Computed values

trigonal Ta$_{6}$C$_{2}$N (space group P312), (11$\bar{2}$0) surface, film thickness 10.8 Å by PBEsol → work function 3.73 eV
monoclinic VMoH (space group Cm), (010) surface, film thickness 7.9 Å by r2SCAN → work function 3.93 eV
RhCoAl2 (space group P4/mmm), (110) surface, 6.2 Å film by PBE → work function 4.79 eV
monoclinic HfZrAs$_{2}$Br$_{2}$ (space group P2/m), two-dimensional (2D) nanosheet, number of layers: 1 by PBE+D3(BJ) → work function 4.86 eV
monoclinic Ni$_{3}$Al$_{4}$ (space group C2/m), (001) surface, film thickness 4.5 Å by vdW-DF2 → work function 4.23 eV
eta-AuSn$_{4}$ (space group Ccce), (001) surface, film thickness 6.5 Å by r2SCAN → work function 4.17 eV
GaP (space group R-3m), (0001) surface, 12.9 Å film by PBE+D3 → work function 4.41 eV [experimental value: GaP (F-43m): work function 4.7 eV]
WMoTe$_{4}$, two-dimensional (2D) nanosheet by optB88-vdW → work function 4.52 eV
trigonal LaGaTe$_{3}$ (space group P3m1), two-dimensional (2D) nanosheet, number of layers: 1 by RPBE+D3 (remark: doubtful) → work function 4.59 eV
monoclinic Nb$_{2}$As$_{3}$P (space group Cm), (010) surface, film thickness 6.7 Å by optB86b-vdW → work function 4.72 eV
rhombohedral Li$_{3}$Al$_{2}$ (space group R$\bar{3}$m), (0001) surface, film thickness 14.1 Å by r2SCAN → work function 4.26 eV
BiSbSe$_{2}$Te, Va$_\text{Sb}^{×}$ in a sheet, 20-atom supercell by r2SCAN (remark: doubtful) → work function 5.70 eV
Ni3S2 (space group R32), (0001) surface, 11.7 Å film by r2SCAN+rVV10 → work function 5.39 eV
PtTe (space group R-3m), (10-11) surface, 13.5 Å film by PBEsol → work function 4.82 eV
MgCuAl$_{2}$, (001) thin film, thickness ≈ 14 Å, Cd substituted for the outermost Al by r2SCAN → work function 4.04 eV
molybdenum diselenide, Va$_\text{Mo}^{×}$ in a sheet, 36-atom supercell by LDA (remark: doubtful) → work function 5.30 eV
tetragonal FeCo$_{2}$Ni (space group P4/mmm), (110) surface, film thickness 3.5 Å by vdW-DF-cx → work function 4.82 eV
silica, (110) thin film, thickness ≈ 12 Å, Se substituted for the outermost O by PBE → work function 3.31 eV
orthorhombic TiWSi$_{4}$ (space group F222), (110) surface, film thickness 6.1 Å by PBEsol → work function 4.35 eV
trigonal CrSeTe (space group P3m1), two-dimensional (2D) nanosheet, number of layers: 1 by PBEsol (remark: doubtful) → work function 5.04 eV
hexagonal WTiC$_{2}$ (space group P$\bar{6}$m2), (11$\bar{2}$0) surface, film thickness 3.6 Å by r2SCAN → work function 4.18 eV
HfTiN2 (space group C2/m), (010) surface, 4.6 Å film by LDA → work function 3.30 eV
tetragonal HfTi$_{2}$N$_{3}$ (space group I4/mmm), (110) surface, film thickness 4.3 Å by PBEsol → work function 2.52 eV
cubic LiMg$_{2}$Ag (space group Fm$\bar{3}$m), (110) surface, film thickness 9.4 Å by WC → work function 3.90 eV
CrMoAs2I2, sheet by optB88-vdW (remark: doubtful: the cells may differ in a second way, such as a distortion that only some of them made, so their differences needn't come from the stated change) → work function 4.32 eV
beta-molybdenum digermanide (space group I4/mmm), (110) surface, film thickness 7.1 Å by PBEsol → work function 4.41 eV
tetragonal Na$_{2}$Zn (space group I4/mcm), (101) surface, film thickness 4.5 Å by r2SCAN → work function 2.61 eV
tetragonal BaCu$_{2}$PAs (space group I4mm), (100) surface, film thickness 8.2 Å by r2SCAN → work function 4.15 eV
cubic indium (space group Im$\bar{3}$m), (111) surface, film thickness 20.4 Å by PBE → work function 3.83 eV [experimental value: In (I4/mmm): work function 4.12 eV]
MgAl2 (space group Cmcm), (100) surface, 8.3 Å film by LDA → work function 3.85 eV
orthorhombic Pd$_{4}$Ni$_{2}$Si$_{3}$ (space group Amm2), (010) surface, film thickness 15.9 Å by PBEsol → work function 4.80 eV
Al2SeS, I substituting for Se in a sheet, 1 in 9 by PBEsol (remark: doubtful) → work function 4.21 eV